Relaxed structures from a DFT study of Au on W's site in WS2 (P63/mmc)

They can include metastable forms and reference structures, such as a clean host or a free molecule. Learned potentials proposed many of the starting structures, and made any amorphous part.

A periodic cell (AuS76W37, atomic moments summing to 0.9 μB), relaxed in r2SCAN+rVV10 with forces of up to 0.14 eV/Å left:
114
Lattice="-11.0967 -8.2372 0 -12.6819 5.4914 0 -6.341 0 -12.4942" pbc="T T T"
S -15.791 -7.387 -10.998
S -23.796 -4.562 -10.958
S -9.629 -1.859 -10.982
S -25.378 -1.831 -10.961
S -22.24 -1.828 -10.956
S -12.764 -1.842 -10.957
S -8.099 0.847 -10.991
S -23.87 0.914 -10.954
S -20.688 0.942 -10.971
S -14.314 0.937 -10.962
S -11.195 0.913 -10.962
S -17.493 0.952 -10.971
S -15.854 3.641 -10.981
S -19.084 3.675 -10.99
S -20.603 -4.576 -10.916
S -14.389 -4.58 -10.909
S -17.495 -4.376 -10.942
S -19.091 -1.765 -10.934
S -15.901 -1.769 -10.93
W -14.297 -6.462 -9.41
W -25.387 -3.658 -9.401
W -22.221 -3.652 -9.385
W -12.766 -3.662 -9.383
W -8.039 -0.958 -9.449
W -23.821 -0.911 -9.389
W -20.687 -0.864 -9.394
W -14.306 -0.871 -9.388
W -11.184 -0.92 -9.4
W -17.496 -0.839 -9.384
W -22.282 1.832 -9.403
W -15.897 1.843 -9.401
W -9.595 1.779 -9.415
W -19.089 1.858 -9.418
W -12.742 1.851 -9.392
W -17.446 4.54 -9.449
W -19.043 -3.558 -9.34
W -15.948 -3.558 -9.335
Au -17.492 -6.1 -8.864
S -19.083 3.692 -7.888
S -15.792 -7.416 -7.806
S -20.639 -4.59 -7.836
S -14.351 -4.594 -7.832
S -11.173 -4.575 -7.829
S -25.385 -1.837 -7.832
S -22.239 -1.819 -7.825
S -12.75 -1.829 -7.823
S -9.598 -1.841 -7.842
S -19.112 -1.7 -7.819
S -15.882 -1.703 -7.814
S -8.097 0.822 -7.813
S -11.184 0.911 -7.836
S -20.679 0.962 -7.84
S -17.504 0.981 -7.83
S -14.315 0.951 -7.827
S -15.883 3.661 -7.843
S -12.713 3.675 -7.827
S -17.494 -4.108 -7.586
S -17.434 -6.401 -4.696
S -14.26 -6.404 -4.689
S -11.093 -6.405 -4.684
S -22.19 -3.657 -4.686
S -19.028 -3.655 -4.68
S -15.842 -3.655 -4.682
S -12.678 -3.66 -4.687
S -9.51 -3.66 -4.688
S -20.607 -0.913 -4.684
S -17.435 -0.914 -4.686
S -14.263 -0.914 -4.687
S -11.094 -0.914 -4.689
S -7.923 -0.916 -4.69
S -4.752 -0.915 -4.69
S -19.021 1.833 -4.689
S -15.849 1.832 -4.69
S -12.678 1.833 -4.689
S -9.51 1.835 -4.689
S -14.263 4.58 -4.689
W -12.679 -7.32 -3.124
W -20.609 -4.574 -3.123
W -17.434 -4.572 -3.13
W -14.261 -4.575 -3.125
W -11.093 -4.574 -3.124
W -7.924 -4.574 -3.127
W -22.19 -1.828 -3.122
W -19.022 -1.825 -3.122
W -15.848 -1.827 -3.124
W -12.678 -1.829 -3.127
W -9.508 -1.829 -3.128
W -6.338 -1.829 -3.128
W -17.435 0.918 -3.128
W -14.264 0.917 -3.128
W -11.094 0.917 -3.128
W -7.923 0.918 -3.133
W -4.752 0.918 -3.132
W -15.849 3.663 -3.129
W -12.679 3.664 -3.128
S -14.265 -6.406 -1.565
S -11.094 -6.404 -1.561
S -22.192 -3.659 -1.562
S -19.019 -3.659 -1.565
S -15.848 -3.66 -1.566
S -12.677 -3.659 -1.563
S -9.508 -3.658 -1.564
S -6.338 -3.659 -1.567
S -20.606 -0.911 -1.561
S -17.434 -0.911 -1.564
S -14.262 -0.912 -1.566
S -11.092 -0.914 -1.567
S -7.922 -0.911 -1.569
S -4.752 -0.911 -1.57
S -15.85 1.833 -1.569
S -12.679 1.833 -1.568
S -9.507 1.83 -1.568
S -6.337 1.833 -1.573
S -14.265 4.577 -1.566

A periodic cell (AuS76W37, atomic moments summing to 0.9 μB), relaxed in r2SCAN+rVV10:
114
Lattice="-11.0967 -8.2372 0 -12.6819 5.4914 0 -6.341 0 -12.4942" pbc="T T T"
S -15.792 -7.376 -10.959
S -23.79 -4.561 -10.953
S -9.627 -1.857 -10.98
S -25.37 -1.833 -10.953
S -22.231 -1.829 -10.952
S -12.765 -1.845 -10.96
S -23.872 0.911 -10.957
S -20.682 0.946 -10.972
S -14.315 0.934 -10.964
S -11.195 0.912 -10.959
S -8.104 0.858 -10.972
S -17.495 0.95 -10.972
S -15.853 3.647 -10.978
S -19.081 3.696 -10.977
S -20.598 -4.579 -10.896
S -14.392 -4.583 -10.904
S -17.497 -4.377 -10.933
S -19.09 -1.772 -10.925
S -15.905 -1.775 -10.927
W -14.284 -6.459 -9.4
W -25.385 -3.663 -9.395
W -22.222 -3.65 -9.375
W -12.767 -3.662 -9.382
W -8.042 -0.951 -9.435
W -23.813 -0.911 -9.386
W -20.685 -0.859 -9.39
W -14.308 -0.876 -9.388
W -11.188 -0.922 -9.401
W -17.496 -0.838 -9.382
W -22.283 1.832 -9.401
W -15.899 1.845 -9.4
W -12.744 1.849 -9.39
W -9.606 1.774 -9.399
W -19.087 1.863 -9.415
W -17.439 4.541 -9.431
W -19.041 -3.556 -9.322
W -15.95 -3.562 -9.327
Au -17.5 -6.115 -8.794
S -19.086 3.697 -7.875
S -15.77 -7.418 -7.786
S -20.643 -4.59 -7.822
S -14.345 -4.59 -7.825
S -11.169 -4.572 -7.825
S -25.37 -1.839 -7.822
S -22.234 -1.815 -7.816
S -12.751 -1.834 -7.822
S -9.609 -1.849 -7.842
S -19.115 -1.693 -7.807
S -15.882 -1.7 -7.808
S -8.131 0.811 -7.783
S -14.323 0.947 -7.824
S -11.2 0.902 -7.824
S -20.679 0.97 -7.837
S -17.505 0.98 -7.83
S -15.874 3.651 -7.836
S -12.714 3.672 -7.82
S -17.497 -4.107 -7.572
S -17.434 -6.402 -4.705
S -14.259 -6.404 -4.697
S -11.092 -6.405 -4.694
S -22.189 -3.657 -4.695
S -19.028 -3.654 -4.689
S -15.842 -3.656 -4.692
S -12.677 -3.661 -4.698
S -9.509 -3.661 -4.697
S -20.607 -0.912 -4.693
S -17.436 -0.913 -4.695
S -14.264 -0.912 -4.697
S -11.093 -0.914 -4.7
S -7.923 -0.916 -4.699
S -4.753 -0.915 -4.698
S -19.022 1.833 -4.697
S -15.85 1.833 -4.698
S -12.679 1.833 -4.7
S -9.511 1.835 -4.697
S -14.263 4.58 -4.698
W -12.678 -7.32 -3.133
W -20.607 -4.574 -3.131
W -17.434 -4.572 -3.138
W -14.26 -4.575 -3.134
W -11.093 -4.574 -3.133
W -7.925 -4.573 -3.134
W -22.19 -1.828 -3.131
W -19.021 -1.826 -3.131
W -15.848 -1.827 -3.134
W -12.678 -1.829 -3.137
W -9.509 -1.829 -3.137
W -6.338 -1.829 -3.136
W -17.436 0.919 -3.136
W -14.264 0.919 -3.138
W -11.094 0.917 -3.138
W -7.923 0.918 -3.141
W -4.751 0.918 -3.14
W -15.848 3.664 -3.137
W -12.678 3.663 -3.136
S -14.265 -6.407 -1.573
S -11.094 -6.404 -1.569
S -22.192 -3.66 -1.571
S -19.018 -3.659 -1.572
S -15.848 -3.66 -1.574
S -12.678 -3.658 -1.572
S -9.509 -3.657 -1.572
S -6.339 -3.658 -1.573
S -20.606 -0.912 -1.569
S -17.433 -0.911 -1.573
S -14.262 -0.912 -1.575
S -11.093 -0.914 -1.576
S -7.924 -0.912 -1.577
S -4.752 -0.911 -1.577
S -15.849 1.833 -1.576
S -12.679 1.832 -1.576
S -9.508 1.828 -1.576
S -6.337 1.833 -1.581
S -14.265 4.577 -1.574

A periodic cell (AuS36W17, charge -1, atomic moments summing to 1.6 μB), relaxed in r2SCAN+rVV10 with forces of up to 0.23 eV/Å left:
54
Lattice="9.5115 0 0 4.7557 8.2372 0 0 0 12.4942" pbc="T T T"
S 1.62 0.848 1.501
S 4.704 0.907 1.523
S 7.799 0.863 1.523
S 4.695 6.377 1.522
S 7.894 6.392 1.546
S 3.071 3.646 1.598
S 6.324 3.651 1.592
S 9.442 3.792 1.551
S 11.014 6.386 1.558
W 3.154 1.777 3.108
W 6.238 1.787 3.106
W 4.695 4.563 3.116
W 6.298 7.294 3.054
W 12.611 7.289 3.067
W 9.452 7.355 3.113
W 7.894 4.642 3.165
W 11.005 4.627 3.177
Au 9.451 2.144 3.65
S 4.703 6.409 4.637
S 1.619 0.838 4.689
S 7.785 0.849 4.702
S 4.705 0.913 4.707
S 3.108 3.642 4.674
S 6.292 3.65 4.67
S 7.84 6.484 4.684
S 11.069 6.49 4.681
S 9.444 4.106 4.942
S 3.174 1.828 7.842
S 6.343 1.827 7.842
S 9.514 1.829 7.837
S 4.758 4.575 7.842
S 7.921 4.579 7.849
S 11.105 4.577 7.845
S 6.342 7.321 7.845
S 9.512 7.32 7.845
S 12.686 7.321 7.843
W 1.591 0.918 9.403
W 4.762 0.918 9.404
W 7.933 0.918 9.402
W 3.178 3.662 9.403
W 6.345 3.661 9.404
W 9.518 3.665 9.4
W 4.762 6.408 9.404
W 7.93 6.41 9.407
W 11.105 6.41 9.404
S 3.172 1.827 10.966
S 6.346 1.826 10.966
S 9.514 1.831 10.963
S 4.758 4.572 10.966
S 7.928 4.572 10.963
S 11.099 4.574 10.963
S 6.341 7.322 10.966
S 9.516 7.32 10.965
S 12.685 7.322 10.965

A periodic cell (AuS36W17, charge -2, atomic moments summing to 2.4 μB), relaxed in r2SCAN+rVV10 with forces of up to 0.15 eV/Å left:
54
Lattice="9.5115 0 0 4.7557 8.2372 0 0 0 12.4942" pbc="T T T"
S 4.734 0.921 1.489
S 9.484 3.842 1.476
S 7.907 6.48 1.531
S 11.067 6.487 1.523
S 1.694 0.938 1.573
S 7.77 0.963 1.573
S 3.129 3.688 1.576
S 6.298 3.717 1.552
S 4.732 6.486 1.6
W 3.271 1.831 3.137
W 6.173 1.873 3.129
W 4.717 4.624 3.117
W 7.887 4.658 3.064
W 11.051 4.687 3.08
W 12.576 7.331 3.144
W 9.49 7.364 3.115
W 6.396 7.324 3.152
Au 9.477 1.386 3.275
S 3.11 3.707 4.648
S 9.494 3.711 4.59
S 6.328 3.73 4.652
S 7.945 6.405 4.693
S 11.039 6.431 4.703
S 4.728 6.454 4.679
S 1.806 0.859 4.802
S 4.744 0.906 4.762
S 7.672 0.9 4.785
S 3.167 1.833 7.819
S 6.333 1.832 7.82
S 9.505 1.836 7.817
S 4.749 4.579 7.818
S 7.921 4.577 7.818
S 11.088 4.577 7.816
S 6.335 7.322 7.817
S 9.504 7.325 7.819
S 12.671 7.327 7.815
W 1.585 0.921 9.377
W 4.754 0.923 9.383
W 7.925 0.923 9.379
W 3.168 3.668 9.38
W 6.34 3.667 9.381
W 9.51 3.671 9.382
W 4.752 6.416 9.379
W 7.924 6.412 9.381
W 11.095 6.411 9.38
S 3.161 1.831 10.944
S 6.337 1.83 10.945
S 9.506 1.833 10.94
S 4.749 4.58 10.942
S 7.92 4.577 10.944
S 11.09 4.578 10.944
S 6.333 7.326 10.941
S 9.507 7.322 10.942
S 12.673 7.326 10.941

A periodic cell (AuS36W17, charge -1), relaxed in r2SCAN+rVV10 with forces of up to 0.18 eV/Å left:
54
Lattice="9.5115 0 0 4.7557 8.2372 0 0 0 12.4942" pbc="T T T"
S 2.062 0.703 1.266
S 4.899 0.945 1.575
S 7.861 0.975 1.569
S 3.158 3.72 1.576
S 6.333 3.735 1.609
S 9.495 3.793 1.573
S 8.027 6.367 1.565
S 4.772 6.497 1.582
S 11.142 6.454 1.571
Au 9.881 1.655 2.619
W 3.229 1.801 3.063
W 4.749 4.648 3.134
W 9.57 7.342 3.14
W 6.483 7.365 3.07
W 12.657 7.404 3.149
W 6.313 1.927 3.187
W 7.887 4.631 3.196
W 11.062 4.654 3.153
S 3.147 3.673 4.648
S 4.798 6.534 4.643
S 1.768 0.862 4.692
S 4.764 0.952 4.693
S 7.87 0.965 4.717
S 6.293 3.755 4.744
S 9.51 3.794 4.716
S 7.961 6.464 4.708
S 11.138 6.459 4.709
S 3.165 1.826 7.775
S 6.339 1.827 7.771
S 9.51 1.825 7.779
S 4.746 4.576 7.774
S 7.923 4.571 7.774
S 11.089 4.573 7.773
S 6.335 7.319 7.78
S 9.508 7.319 7.774
S 12.675 7.323 7.774
W 1.589 0.916 9.341
W 4.759 0.919 9.333
W 7.927 0.918 9.336
W 3.169 3.665 9.334
W 6.34 3.664 9.333
W 9.512 3.663 9.337
W 4.752 6.409 9.336
W 7.927 6.407 9.334
W 11.097 6.408 9.336
S 3.174 1.832 10.891
S 6.336 1.829 10.893
S 9.507 1.826 10.902
S 4.749 4.572 10.896
S 7.92 4.57 10.894
S 11.091 4.572 10.897
S 6.335 7.309 10.893
S 9.506 7.318 10.895
S 12.674 7.319 10.897

A periodic cell (AuS36W17, charge +1), relaxed in HSE06:
54
Lattice="9.5115 0 0 4.7557 8.2372 0 0 0 12.4942" pbc="T T T"
S 1.64 0.834 1.519
S 9.428 3.831 1.518
S 7.883 6.436 1.526
S 4.699 0.94 1.57
S 7.796 0.885 1.555
S 3.089 3.662 1.572
S 6.299 3.661 1.565
S 4.694 6.446 1.565
S 11.041 6.426 1.557
W 3.112 1.803 3.114
W 6.273 1.805 3.112
W 4.692 4.588 3.102
W 7.892 4.645 3.082
W 11 4.62 3.104
W 6.341 7.334 3.081
W 9.454 7.339 3.098
W 12.577 7.347 3.101
Au 9.446 1.836 3.704
S 3.1 3.676 4.641
S 6.298 3.681 4.634
S 4.704 6.436 4.63
S 4.699 0.922 4.655
S 7.878 6.429 4.666
S 11.032 6.43 4.655
S 1.74 0.787 4.768
S 7.655 0.805 4.794
S 9.437 3.938 4.758
S 3.177 1.836 7.866
S 6.341 1.837 7.867
S 9.515 1.834 7.859
S 4.758 4.581 7.865
S 7.926 4.582 7.865
S 11.102 4.582 7.863
S 6.344 7.323 7.866
S 9.514 7.327 7.864
S 12.686 7.324 7.865
W 1.593 0.924 9.41
W 4.764 0.925 9.414
W 7.934 0.925 9.409
W 3.178 3.671 9.414
W 6.348 3.67 9.414
W 9.519 3.671 9.408
W 4.763 6.415 9.414
W 7.934 6.415 9.413
W 11.104 6.416 9.411
S 3.171 1.833 10.961
S 6.347 1.834 10.961
S 9.515 1.836 10.955
S 4.758 4.581 10.961
S 7.932 4.58 10.957
S 11.096 4.582 10.958
S 6.344 7.329 10.958
S 9.515 7.326 10.959
S 12.683 7.33 10.959

A periodic cell (AuS36W17, net moment 1 μB), relaxed in HSE06:
54
Lattice="9.5115 0 0 4.7557 8.2372 0 0 0 12.4942" pbc="T T T"
S 4.769 0.859 1.503
S 7.968 6.374 1.532
S 1.757 0.834 1.563
S 7.803 0.913 1.588
S 3.145 3.653 1.595
S 6.32 3.681 1.576
S 9.489 3.728 1.566
S 4.751 6.427 1.591
S 11.07 6.376 1.559
Au 9.532 1.306 3.117
W 3.292 1.798 3.123
W 6.211 1.852 3.124
W 4.742 4.582 3.124
W 7.877 4.604 3.128
W 11.058 4.593 3.127
W 6.462 7.235 3.122
W 9.51 7.293 3.124
W 12.592 7.274 3.122
S 1.75 0.838 4.677
S 4.766 0.857 4.744
S 7.808 0.917 4.651
S 3.147 3.651 4.655
S 6.318 3.68 4.675
S 9.489 3.736 4.693
S 4.751 6.429 4.654
S 7.967 6.379 4.718
S 11.073 6.38 4.69
S 3.17 1.82 7.825
S 6.34 1.821 7.825
S 9.51 1.82 7.821
S 4.752 4.567 7.822
S 7.924 4.564 7.822
S 11.094 4.564 7.821
S 6.339 7.31 7.824
S 9.511 7.311 7.825
S 12.679 7.311 7.822
W 1.587 0.909 9.371
W 4.759 0.908 9.372
W 7.931 0.909 9.371
W 3.172 3.656 9.371
W 6.343 3.657 9.371
W 9.514 3.654 9.37
W 4.757 6.4 9.371
W 7.929 6.398 9.371
W 11.1 6.397 9.371
S 3.169 1.82 10.918
S 6.34 1.82 10.918
S 9.51 1.82 10.92
S 4.752 4.567 10.919
S 7.925 4.564 10.919
S 11.094 4.564 10.92
S 6.339 7.31 10.917
S 9.511 7.308 10.917
S 12.679 7.311 10.919

A periodic cell (AuS36W17, charge -2, net moment 1 μB), relaxed in HSE06 with forces of up to 0.11 eV/Å left:
54
Lattice="9.5115 0 0 4.7557 8.2372 0 0 0 12.4942" pbc="T T T"
S 4.716 0.931 1.521
S 7.734 0.946 1.544
S 9.464 3.803 1.488
S 7.919 6.465 1.542
S 3.163 3.714 1.571
S 6.287 3.733 1.554
S 11.056 6.445 1.556
S 4.736 6.515 1.61
S 1.652 0.965 1.665
W 6.184 1.903 3.111
W 11.078 4.614 3.077
W 4.727 4.652 3.117
W 7.873 4.651 3.071
W 9.479 7.349 3.12
W 12.56 7.334 3.139
W 3.264 1.889 3.156
W 6.427 7.333 3.155
Au 9.463 1.34 3.265
S 6.313 3.738 4.645
S 9.467 3.662 4.577
S 4.75 0.924 4.739
S 7.692 0.904 4.719
S 3.146 3.74 4.657
S 7.953 6.394 4.69
S 11.029 6.377 4.666
S 4.732 6.48 4.669
S 1.825 0.865 4.808
S 3.169 1.837 7.831
S 6.335 1.837 7.832
S 9.506 1.836 7.827
S 4.75 4.582 7.829
S 7.923 4.578 7.828
S 11.089 4.578 7.829
S 6.336 7.324 7.83
S 9.506 7.327 7.831
S 12.674 7.326 7.829
W 1.585 0.923 9.376
W 4.755 0.924 9.382
W 7.926 0.924 9.379
W 3.168 3.67 9.381
W 6.34 3.672 9.38
W 9.51 3.67 9.381
W 4.754 6.416 9.378
W 7.925 6.412 9.379
W 11.095 6.412 9.381
S 3.163 1.833 10.93
S 6.337 1.835 10.93
S 9.507 1.833 10.929
S 4.75 4.583 10.93
S 7.921 4.579 10.932
S 11.089 4.579 10.933
S 6.336 7.327 10.927
S 9.506 7.323 10.93
S 12.676 7.327 10.928

A periodic cell (AuS36W17, charge -3), relaxed in HSE06:
54
Lattice="9.5115 0 0 4.7557 8.2372 0 0 0 12.4942" pbc="T T T"
S 4.776 0.879 1.469
S 7.958 6.402 1.55
S 11.06 6.412 1.526
S 1.725 0.886 1.581
S 7.797 0.9 1.583
S 3.148 3.659 1.589
S 6.34 3.683 1.582
S 9.506 3.74 1.567
S 4.76 6.397 1.585
Au 9.5 1.228 3.135
W 3.317 1.804 3.122
W 6.188 1.84 3.127
W 4.744 4.577 3.123
W 7.934 4.617 3.116
W 11.075 4.644 3.118
W 6.426 7.227 3.127
W 12.585 7.212 3.125
W 9.513 7.337 3.122
S 1.725 0.878 4.67
S 7.783 0.9 4.676
S 3.143 3.661 4.651
S 6.345 3.688 4.659
S 9.511 3.723 4.659
S 4.758 6.395 4.667
S 7.962 6.395 4.694
S 11.059 6.407 4.718
S 4.765 0.877 4.78
S 3.171 1.829 7.821
S 6.341 1.824 7.819
S 9.512 1.831 7.818
S 4.757 4.574 7.816
S 7.925 4.571 7.818
S 11.093 4.572 7.815
S 6.338 7.315 7.822
S 9.512 7.317 7.818
S 12.679 7.321 7.817
W 1.589 0.916 9.369
W 4.761 0.911 9.371
W 7.931 0.918 9.371
W 3.174 3.666 9.371
W 6.343 3.658 9.371
W 9.514 3.664 9.373
W 4.755 6.406 9.371
W 7.93 6.405 9.372
W 11.098 6.405 9.371
S 3.171 1.83 10.921
S 6.34 1.825 10.927
S 9.514 1.829 10.925
S 4.757 4.575 10.927
S 7.923 4.571 10.925
S 11.094 4.574 10.926
S 6.338 7.318 10.921
S 9.513 7.318 10.926
S 12.679 7.321 10.923

A periodic cell (AuS36W17, charge -1, net moment 2 μB), relaxed in HSE06 with forces of up to 0.25 eV/Å left:
54
Lattice="9.5115 0 0 4.7557 8.2372 0 0 0 12.4942" pbc="T T T"
S 1.623 0.845 1.514
S 4.705 0.908 1.536
S 7.795 0.86 1.531
S 4.694 6.373 1.533
S 3.067 3.644 1.611
S 6.325 3.65 1.604
S 9.439 3.797 1.569
S 7.892 6.393 1.556
S 11.014 6.383 1.57
W 6.3 7.294 3.05
W 3.152 1.776 3.11
W 6.24 1.786 3.109
W 4.692 4.558 3.113
W 12.607 7.292 3.06
W 9.452 7.353 3.11
W 7.892 4.638 3.166
W 11.002 4.624 3.178
Au 9.454 2.135 3.678
S 4.7 6.411 4.617
S 1.631 0.827 4.676
S 7.772 0.841 4.69
S 4.705 0.909 4.691
S 3.108 3.642 4.662
S 6.289 3.651 4.658
S 7.84 6.485 4.667
S 11.069 6.49 4.66
S 9.442 4.127 4.93
S 3.174 1.829 7.855
S 6.343 1.829 7.855
S 9.515 1.83 7.852
S 4.758 4.575 7.855
S 7.922 4.579 7.86
S 11.104 4.578 7.857
S 6.343 7.321 7.857
S 9.513 7.321 7.857
S 12.686 7.321 7.856
W 1.593 0.919 9.404
W 4.764 0.919 9.405
W 7.935 0.919 9.403
W 3.179 3.663 9.403
W 6.347 3.663 9.405
W 9.519 3.666 9.4
W 4.763 6.41 9.405
W 7.931 6.411 9.406
W 11.106 6.411 9.404
S 3.172 1.828 10.953
S 6.346 1.827 10.954
S 9.514 1.832 10.951
S 4.758 4.573 10.953
S 7.929 4.573 10.952
S 11.099 4.574 10.951
S 6.342 7.323 10.954
S 9.516 7.321 10.952
S 12.685 7.323 10.953

A periodic cell (AuS36W17, charge -1), relaxed in HSE06 with forces of up to 0.21 eV/Å left:
54
Lattice="9.5115 0 0 4.7557 8.2372 0 0 0 12.4942" pbc="T T T"
S 1.598 0.822 1.544
S 7.817 0.847 1.55
S 4.694 6.322 1.51
S 7.886 6.41 1.539
S 4.687 0.926 1.551
S 3.042 3.632 1.621
S 6.35 3.637 1.611
S 9.436 3.852 1.594
S 11.012 6.394 1.559
W 6.269 7.233 3.05
W 3.102 1.757 3.108
W 6.279 1.767 3.089
W 4.695 4.539 3.108
W 12.636 7.252 3.053
W 9.444 7.359 3.107
W 7.91 4.688 3.174
W 10.981 4.657 3.191
Au 9.486 2.209 3.663
S 7.824 0.838 4.647
S 6.304 3.63 4.648
S 4.693 6.373 4.622
S 1.615 0.8 4.675
S 4.708 0.93 4.661
S 3.098 3.627 4.662
S 7.836 6.509 4.678
S 11.078 6.52 4.664
S 9.443 4.204 4.958
S 3.173 1.827 7.854
S 6.343 1.827 7.855
S 9.514 1.829 7.85
S 4.758 4.573 7.855
S 7.92 4.578 7.861
S 11.104 4.577 7.857
S 6.342 7.319 7.858
S 9.513 7.32 7.857
S 12.686 7.32 7.856
W 1.591 0.918 9.404
W 4.762 0.918 9.404
W 7.933 0.917 9.404
W 3.177 3.661 9.404
W 6.346 3.66 9.407
W 9.518 3.665 9.4
W 4.762 6.407 9.406
W 7.931 6.41 9.408
W 11.106 6.41 9.405
S 3.171 1.826 10.955
S 6.345 1.824 10.956
S 9.514 1.832 10.951
S 4.757 4.57 10.954
S 7.929 4.572 10.952
S 11.099 4.573 10.951
S 6.342 7.322 10.955
S 9.517 7.322 10.954
S 12.685 7.321 10.955

A periodic cell (AuS36W17, charge -3, net moment 2 μB), relaxed in HSE06:
54
Lattice="9.5115 0 0 4.7557 8.2372 0 0 0 12.4942" pbc="T T T"
S 1.76 0.871 1.54
S 4.758 0.885 1.507
S 7.747 0.888 1.53
S 7.957 6.391 1.55
S 3.167 3.668 1.585
S 6.329 3.683 1.576
S 9.5 3.718 1.556
S 4.758 6.439 1.595
S 11.072 6.388 1.555
Au 9.497 1.274 3.139
W 3.291 1.821 3.127
W 6.207 1.841 3.121
W 4.749 4.596 3.121
W 7.914 4.605 3.113
W 11.09 4.596 3.117
W 6.444 7.276 3.127
W 9.506 7.313 3.122
W 12.588 7.276 3.126
S 1.776 0.857 4.729
S 4.764 0.882 4.74
S 7.738 0.878 4.728
S 3.166 3.672 4.659
S 6.334 3.685 4.658
S 9.5 3.696 4.661
S 4.758 6.433 4.655
S 7.961 6.38 4.691
S 11.068 6.378 4.688
S 3.171 1.826 7.82
S 6.341 1.825 7.82
S 9.512 1.828 7.819
S 4.755 4.575 7.819
S 7.926 4.571 7.818
S 11.095 4.57 7.816
S 6.34 7.317 7.819
S 9.511 7.32 7.82
S 12.677 7.32 7.816
W 1.59 0.913 9.37
W 4.758 0.916 9.373
W 7.929 0.914 9.371
W 3.172 3.661 9.372
W 6.345 3.66 9.372
W 9.515 3.664 9.372
W 4.756 6.409 9.371
W 7.927 6.404 9.371
W 11.101 6.402 9.371
S 3.168 1.825 10.925
S 6.343 1.824 10.927
S 9.512 1.827 10.923
S 4.756 4.574 10.925
S 7.925 4.57 10.924
S 11.095 4.571 10.926
S 6.341 7.318 10.923
S 9.512 7.316 10.923
S 12.678 7.319 10.924

A periodic cell (AuS36W17, charge -2, net moment 3 μB), relaxed in HSE06:
54
Lattice="9.5115 0 0 4.7557 8.2372 0 0 0 12.4942" pbc="T T T"
S 4.738 0.92 1.5
S 9.479 3.842 1.485
S 7.907 6.472 1.547
S 11.068 6.482 1.538
S 1.702 0.931 1.578
S 7.77 0.963 1.584
S 3.123 3.687 1.593
S 6.295 3.717 1.569
S 4.73 6.487 1.61
W 3.272 1.82 3.137
W 6.173 1.87 3.131
W 4.715 4.627 3.119
W 7.884 4.653 3.071
W 11.043 4.683 3.084
W 6.396 7.326 3.149
W 12.577 7.335 3.144
W 9.492 7.362 3.116
Au 9.483 1.401 3.27
S 3.106 3.703 4.633
S 6.322 3.73 4.641
S 9.488 3.726 4.598
S 7.942 6.405 4.679
S 11.041 6.429 4.69
S 4.727 6.457 4.666
S 1.804 0.861 4.787
S 4.745 0.906 4.752
S 7.676 0.902 4.771
S 3.168 1.835 7.831
S 6.334 1.835 7.832
S 9.506 1.835 7.826
S 4.75 4.58 7.828
S 7.922 4.577 7.828
S 11.089 4.578 7.827
S 6.336 7.323 7.829
S 9.505 7.326 7.831
S 12.674 7.326 7.827
W 1.584 0.922 9.377
W 4.754 0.922 9.382
W 7.925 0.923 9.378
W 3.168 3.669 9.379
W 6.339 3.669 9.38
W 9.51 3.668 9.38
W 4.753 6.414 9.378
W 7.924 6.411 9.38
W 11.096 6.412 9.379
S 3.163 1.833 10.93
S 6.338 1.833 10.931
S 9.507 1.833 10.93
S 4.749 4.581 10.93
S 7.921 4.578 10.931
S 11.091 4.579 10.931
S 6.334 7.326 10.928
S 9.507 7.322 10.929
S 12.676 7.326 10.928

A periodic cell (AuS36W17, net moment 3 μB), relaxed in HSE06:
54
Lattice="9.5115 0 0 4.7557 8.2372 0 0 0 12.4942" pbc="T T T"
S 4.764 0.874 1.521
S 7.951 6.401 1.547
S 11.075 6.404 1.547
S 1.712 0.861 1.554
S 7.816 0.897 1.562
S 3.147 3.654 1.593
S 6.346 3.668 1.59
S 9.497 3.757 1.558
S 4.753 6.397 1.584
Au 9.504 1.329 3.118
W 3.258 1.799 3.122
W 6.242 1.822 3.124
W 4.744 4.57 3.124
W 7.938 4.621 3.127
W 11.062 4.621 3.126
W 6.414 7.247 3.123
W 9.513 7.311 3.124
W 12.612 7.256 3.122
S 1.705 0.865 4.685
S 4.761 0.873 4.726
S 7.819 0.901 4.681
S 3.147 3.652 4.655
S 6.345 3.667 4.66
S 9.498 3.763 4.698
S 4.753 6.398 4.662
S 7.95 6.404 4.702
S 11.077 6.407 4.701
S 3.17 1.826 7.824
S 6.34 1.826 7.824
S 9.511 1.826 7.822
S 4.754 4.571 7.822
S 7.925 4.57 7.822
S 11.095 4.57 7.821
S 6.339 7.316 7.824
S 9.51 7.316 7.824
S 12.681 7.317 7.823
W 1.588 0.914 9.371
W 4.759 0.914 9.371
W 7.931 0.915 9.371
W 3.173 3.661 9.371
W 6.344 3.661 9.371
W 9.515 3.66 9.37
W 4.759 6.405 9.371
W 7.929 6.404 9.371
W 11.1 6.404 9.37
S 3.169 1.826 10.918
S 6.341 1.825 10.918
S 9.511 1.826 10.92
S 4.754 4.571 10.92
S 7.925 4.57 10.919
S 11.095 4.571 10.919
S 6.34 7.316 10.918
S 9.511 7.315 10.917
S 12.681 7.316 10.918
